DFT results

Q: What does PBEsol give for Pt2CdGa2 [P-3m1]?
A: The lowest Γ-point phonon frequency excluding acoustic modes (imaginary reported as negative) is 78.17 cm^-1.

Task: estimate the optB88-vdW result for anatase-type NOTa (-4.5% isotropic strain within the (001) plane).
Answer: average volume per atom 13.1 Å^3/atom
When unstrained NOTa (P21/c) is measured, the volume is 10.66 Å³/atom (diffraction).

Q: What does PET-OMAD-S (machine-learned potential) give for D022 tantalum trialuminide (sheared by +2.25% between the [100] and [001] axes)?
A: The strain energy is 2.123 meV/atom and the τ is 1.959 GPa.

Task: estimate the LC-ωPBE result for trigonal O$_{2}$Sc$_{2}$Se [P$\bar{3}$m1] (uniaxial [0001] strain of -1%).
Answer: average volume per atom 14.1 Å^3/atom

Task: estimate the HSE06 result for cubic InIr$_{4}$Y [F$\bar{4}$3m] (remark: without LO-TO splitting).
Answer: highest Γ-point phonon frequency 241 cm^-1

Q: What does r2SCAN+rVV10 give for rhombohedral MoPd$_{3}$ [R$\bar{3}$m] (sheared by +6.75% between the [1$\bar{1}$00] and [11$\bar{2}$0] axes)?
A: The D(E) averaged from about 0.2 eV below to about 0.2 eV above E$_{F}$ is 0.912 states/eV per atom, the Fermi-surface average of v$_{F}$ is 4.321 10⁵ m/s, the strain energy is 9.573 meV/atom and the τ is 3.461 GPa.

Task: estimate the PET-OMat-S (machine-learned potential) result for tetragonal GeSiTi$_{2}$Zr$_{2}$ [P4mm] ((001) in-plane biaxial strain of +2%, no out-of-plane cell relaxation) (remark: without LO-TO splitting).
Answer: highest Γ-point phonon frequency 313 cm^-1

Q: What does LDA give for trigonal Al$_{3}$GaN$_{6}$Sc$_{2}$ [P3m1]?
A: The direction-averaged hole mass m$_{h}$ (harmonic mean) is 0.657 mₑ.

Task: estimate the r2SCAN result for β-cristobalite silicon(IV) oxide [I$\bar{4}$2d] (+3% isotropic strain within the (100) plane).
Answer: strain energy 7.702 meV/atom and average in-plane stress (tensile positive) 3.018 GPa

Task: estimate the SG4 result for tetragonal ordered Mg$_{0.5}$Zn$_{0.5}$Zr [P4/mmm].
Answer: D(E) averaged from about 0.2 eV below to about 0.2 eV above E$_{F}$ 0.901 states/eV per atom

Task: estimate the PET-OMAD-S (machine-learned potential) result for monoclinic ordered Ta$_{0.5}$Nb$_{0.5}$Pt [C2/m].
Answer: B$_{0}$ 240 GPa

Task: estimate the PBEsol result for orthorhombic Au$_{2}$CaSi$_{2}$ [Fmmm].
Answer: D(E) averaged from about 0.4 eV below to about 0.4 eV above E$_{F}$ 0.297 states/eV per atom

Task: estimate the BLYP result for tetragonal PtTa$_{7}$ [I4/mmm] (uniaxial [100] strain of -1.5%).
Answer: average volume per atom 18.2 Å^3/atom

Q: What does HSE12s+SOC give for tetragonal GaPt$_{4}$Si [P4/mmm]?
A: The computed band gap is 0.00 eV.

Task: estimate the DD-r2SCANH result for orthorhombic MgO$_{2}$Pb [Pnma] (at 8 gigapascals).
Answer: computed smallest valence-to-conduction band gap at the same k-point 3.342 eV

Q: What does OFR2 give for trigonal HfOZr [P3m1] (sheared by +1.2% between the [0001] and [1$\bar{1}$00] axes)?
A: The D(E) averaged from about 0.2 eV below to about 0.2 eV above E$_{F}$ is 0.268 states/eV per atom and the Fermi-surface average of v$_{F}$ is 5.740 10⁵ m/s.